Calculated properties

rhombohedral In3Ga4P3Sb4 in R3m, rhombohedral
functional: BEEF-vdW
V/N: 29.1 A^3/atom

orthorhombic HfPtO4 in Cmmm, orthorhombic, initial space group Cmmm
functional: HSE06+D3
V/N: 11.5 A^3/atom

rhombohedral Y3C2 in R-3m, rhombohedral, at 1.5 GPa
functional: r2SCAN
V/N: 20.9 A^3/atom

trigonal TiAs2O6F2 in P-3m1, trigonal
functional: HSE06+D3
V/N: 14.3 A^3/atom

Pb7SnSe8 in Fm-3m
functional: GFN1-xTB (tight binding)
V/N: 25.4 A^3/atom

orthorhombic La2YBiTe2 in Imm2, orthorhombic
functional: PET-OMat-S (machine-learned potential)
V/N: 33.4 A^3/atom

cubic HfPd4Zn in F-43m, cubic
functional: PET-OMat-S (machine-learned potential)
V/N: 16.7 A^3/atom

orthorhombic In2SnSe in Pmn21, orthorhombic
functional: PET-OMAD-S (machine-learned potential)
V/N: 32.3 A^3/atom

orthorhombic MoPtCo in Cmmm, orthorhombic
functional: HISS+SOC
V/N: 13.7 A^3/atom

Sc2Se3 in Fddd, +3% uniaxial strain along [001]
functional: PBEsol
V/N: 23.5 A^3/atom

tetragonal SrF2 in P4/nmm, tetragonal
functional: PET-OMAD-S (machine-learned potential)
V/N: 14.8 A^3/atom
experiment: SrF2 (Fm-3m): volume = 15.54 Å³/atom (diffraction)

monoclinic ordered ZnAlSi0.5Ge0.5O4F in C2, monoclinic
functional: PBEsol
V/N: 10.2 A^3/atom